Hg4S2TeSe (P-4m2), on the lattice of Cd4S2TeSe
functional: DFT-PBEsol
calculated electronic band gap: 0.0 eV

K2Sn2Se5 (#15), at 4.5 GPa
functional: DFT (LDA)
calculated electronic band gap: 0.5 eV

Ag2HfMoO6 (#148)
functional: DFT-PBEsol
calculated electronic band gap: 0.9 eV

Al4NP3 (#160)
functional: HSE03
calculated electronic band gap: 1.0 eV

CdZnO2 (P3m1), -3% uniaxial strain along [0001]
functional: hybrid DFT (HSE06)
calculated electronic band gap: 1.3 eV

Ga3BSb4 (#156)
functional: DFT-PBE
calculated electronic band gap: 0.0 eV

fluorite-type Al2Cu (#225), I4/mmm starting geometry
functional: SCAN
calculated electronic band gap: 0.0 eV
lab value: Al2Cu (Al2Cu type, I4/mcm): band gap 0 eV (a metal, no gap)

Au2V3S6Te (P-62m), on the lattice of Ag2V3S6Te
functional: rSCAN
calculated electronic band gap: 0.0 eV

rock-salt LiBr (#225)
functional: PBE0@PBE
calculated electronic band gap: 7.1 eV
lab value: band gap 7.9 eV

NbNiCo2 (#123), fixed NbRhCo2 cell
functional: DFT (LDA)
calculated electronic band gap: 0.0 eV

AlGa3O6 (Pm)
functional: DFT-PBEsol
calculated electronic band gap: 2.3 eV
lab value: Al0.5Ga1.5O3 (alloy, monoclinic beta, C2/m): band gap 5.15 eV (film, XPS energy loss onset)

ScV3As5 (#189)
functional: revPBE
calculated electronic band gap: 0.0 eV